compound, space group, case, method, volume [Å³/atom], observed
MoWTe4, P-6m2, -, DFT (LDA), 24.2, -
NbW2HfO8, P2/m, -, DFT-r2SCAN, 11.7, -
ZrNb5N6, R32, +3% biaxial strain in the (10-10) plane, DFT-PBEsol, 11.1, -
silicon disulfide, Pa-3, -, PET-OMat-S+D3(BJ) (machine-learned potential), 15.3, SiS2 (I-42d): volume 21.34 Å³/atom (diffraction)
TiHf3O8, I-42m, "ε_[110] = -2.4%, uniaxial", PET-MAD-S 1.6 (machine-learned potential), 10.9, -
SnSi2CGe2, P3m1, at 4 GPa, rev-vdW-DF2, 17.5, -
MoNbTaP3, Amm2, "ε_[100] = +1%, uniaxial", DFT-PBEsol, 15.1, -
lead iron tantalate, Fm-3m, ferromagnetic (001) planes stacked antiferromagnetically, DFT-r2SCAN, 12.8, -